First-principles data

ZnHgS2 (P-4m2, no. 115) by DFT (r2SCAN) → average κ_L at 300 K 2.554 W/m-K, lattice contribution to the thermal conductivity normal to the c axis at 300 K 3.087 W/m-K, lattice contribution to the c-axis thermal conductivity at 300 K 1.489 W/m-K, mean κ_lat of the monoisotopic crystal at T = 300 K 2.604 W/m-K
Mg5ZnO6 (Amm2, no. 38) by DFT (r2SCAN) → average κ_L at 300 K 29.04 W/m-K, mean κ_lat of the monoisotopic crystal at T = 300 K 30.10 W/m-K
HZO (Cmmm, no. 65), (100) in-plane biaxial strain of +1.5% by PET-MAD-S 1.6 (machine-learned potential) → average κ_L at 300 K 14.23 W/m-K, mean κ_lat of the monoisotopic crystal at T = 300 K 14.34 W/m-K
silicon-III, (001) in-plane biaxial strain of -1% by PET-OMat-S (machine-learned potential) (remark: metallic, and in good metals electrons carry most of the heat; the lattice part leaves out scattering by electrons, so may be too high) → average κ_L at 300 K 24.77 W/m-K, mean κ_lat of the monoisotopic crystal at T = 300 K 25.37 W/m-K; vs experiment: unstrained Si (Ia-3): thermal conductivity 20 W/(m K) (polycrystal, 300 K, measured total)
zircon scandium vanadate by DFT (PBEsol) → average κ_L at 300 K 3.586 W/m-K, lattice contribution to the thermal conductivity normal to the c axis at 300 K 3.660 W/m-K, lattice contribution to the c-axis thermal conductivity at 300 K 3.438 W/m-K, mean κ_lat of the monoisotopic crystal at T = 300 K 3.589 W/m-K
GaAl2N2P (Cm), +2.4% biaxial strain in the (100) plane by PET-OMat-S (machine-learned potential) → average κ_L at 300 K 28.48 W/m-K, mean κ_lat of the monoisotopic crystal at T = 300 K 29.14 W/m-K
zinc-blende ZnS (F-43m) by PET-OMat-S+D3(BJ) (machine-learned potential) → average κ_L at 300 K 42.58 W/m-K, mean κ_lat of the monoisotopic crystal at T = 300 K 50.40 W/m-K; vs experiment: thermal conductivity 27 W/(m K) (m-ZnS grade)
MgZnS2 (R3m, no. 160) by DFT (r2SCAN) → average κ_L at 300 K 15.96 W/m-K, lattice contribution to the thermal conductivity normal to the c axis at 300 K 17.11 W/m-K, lattice contribution to the c-axis thermal conductivity at 300 K 13.65 W/m-K, mean κ_lat of the monoisotopic crystal at T = 300 K 16.69 W/m-K
B3NP2 (Imm2), +1.2% uniaxial strain along [001] by PET-OMAD-S (machine-learned potential) → average κ_L at 300 K 132.4 W/m-K, mean κ_lat of the monoisotopic crystal at T = 300 K 138.8 W/m-K
RbZnAs (P-6m2, no. 187) by DFT (r2SCAN) → average κ_L at 300 K 3.931 W/m-K, lattice contribution to the thermal conductivity normal to the c axis at 300 K 4.948 W/m-K, lattice contribution to the c-axis thermal conductivity at 300 K 1.897 W/m-K, mean κ_lat of the monoisotopic crystal at T = 300 K 4.014 W/m-K
ScGaN2 (R-3m), -1% uniaxial strain along [0001] by DFT (r2SCAN) → average κ_L at 300 K 12.73 W/m-K, lattice contribution to the thermal conductivity normal to the c axis at 300 K 13.47 W/m-K, lattice contribution to the c-axis thermal conductivity at 300 K 11.25 W/m-K, mean κ_lat of the monoisotopic crystal at T = 300 K 12.82 W/m-K
zinc-blende GaSb (F-43m) by DFT (r2SCAN) → average κ_L at 300 K 37.39 W/m-K, mean κ_lat of the monoisotopic crystal at T = 300 K 38.36 W/m-K; vs experiment: thermal conductivity 33 W/(m K) (zincblende, 298 K)